Simulation summary

## rock-salt CdS (Fm-3m), at 3 GPa
PW91 results
remark: doubtful: it includes the strain energy of another functional's geometry
relative enthalpy (H − H_wurtzite): 21.46 meV atom⁻¹

## tetragonal HfZrGeSiO8 (I-4, No. 82)
DFT (PBE) results
effective mass of electrons: 1.63 m₀

## rhombohedral CuNi (R-3m, No. 166), in the PdNi lattice
DFT-LDA results
computed E_gap: 0.00 eV

## orthorhombic Ge2SiC (Pmm2, No. 25), P = 7.5 GPa
GFN1-xTB (tight binding) results
density of electronic states g(E) within roughly 0.4 eV on either side of the Fermi level: 0.215 states/eV per atom

## MnFePBr, freestanding sheet
DFT (PBEsol) results
cell parameter a: 3.199 angstrom
cell length b: 3.783 angstrom
average distance from each atom to its closest neighbor: 2.288 angstrom
out-of-plane distance between the outermost atoms: 3.113 angstrom

## rutile HfO2
LDA+U results
computed lowest direct band-gap energy E_dir: 3.887 eV
expt.: HfO2 (monoclinic, P21/c): smallest direct gap 5.61 eV (powder, 300 K, diffuse reflectance)

## monoclinic Ir2Ni2SiGe3 (Pm, No. 6), (001)-plane biaxial strain: +2%
PET-OMAD-S (machine-learned potential) results
volume per atom: 14.1 Å³/atom

## tetragonal SnZnO2 (P4mm, No. 99)
DFT (PBEsol) results
computed lowest direct band-gap energy E_dir: 1.822 eV

## NbSi4C5 (P3m1)
PET-MAD-S 1.6 (machine-learned potential) results
volume per atom: 11.1 Å³/atom

## In2AlN3 (Imm2), -3.6% uniaxial strain along [001]
DFT (PBEsol) results
cell parameter a: 3.407 angstrom
cell length b: 10.30 angstrom
c: 4.615 angstrom
mass density: 6.123 g/cm3
average distance from each atom to its closest neighbor: 1.978 angstrom
smallest first-neighbour distance of aluminum: 1.883 angstrom

## tetragonal La2FeCoSi2 (P-4m2, No. 115)
DFT (PBE) results
density of electronic states g(E) within roughly 0.2 eV on either side of the Fermi level: 0.525 states/eV per atom
polycrystalline shear modulus in the Voigt-Reuss-Hill approximation: 39.78 GPa
Young's modulus E in the Hill approximation: 96.53 GPa
elastic modulus C11: 163.8 GPa
elastic modulus C12: 54.47 GPa
elastic modulus C13: 31.70 GPa

## orthorhombic PtNi (Pmmn, No. 59)
DFT (PBE) results
remark: doubtful
⟨v_F⟩: 2.655 10⁵ m/s